With r2SCAN+rVV10, we obtain for the (11-20) rhombohedral GaCoFe<sub>3</sub> surface [R-3m, rhombohedral] a surface formation energy of 2.42 J/m^2.
With r2SCAN+rVV10, we obtain for Ca8In3 [P-1] a shear modulus of elasticity of 20 GPa and an elastic modulus (E) of 49 GPa.
Calculations on the (112) tetragonal TlPt<sub>5</sub>Si surface [P4/mmm, tetragonal] with r2SCAN meta-GGA yield a work function Φ of 5.01 eV.
Calculations on TlGaTe2 [I4/mcm] with HSE06 hybrid DFT yield an average volume per atom of 31.8 Å^3/atom. Experiment gives it a volume of 30.48 Å³/atom (diffraction).
With r2SCAN meta-GGA, we obtain for MnPd3Cu4 [Pmm2] an average volume per atom of 13.2 Å^3/atom.
Calculations on tetragonal Tb<sub>5</sub>PbTe<sub>4</sub> [I4/m, tetragonal] with r2SCAN+rVV10 yield a B<sub>0</sub> of 67 GPa.
Calculations on rhombohedral PbMg<sub>15</sub>B<sub>144</sub>N<sub>16</sub> [R3m, rhombohedral] with HSE06 hybrid DFT yield a theoretical band gap of 2.07 eV.
Calculations on orthorhombic GaInCdO<sub>4</sub> [Cmcm, orthorhombic] with r2SCAN meta-GGA yield a net magnetic moment μ of 0.00 μB per atom.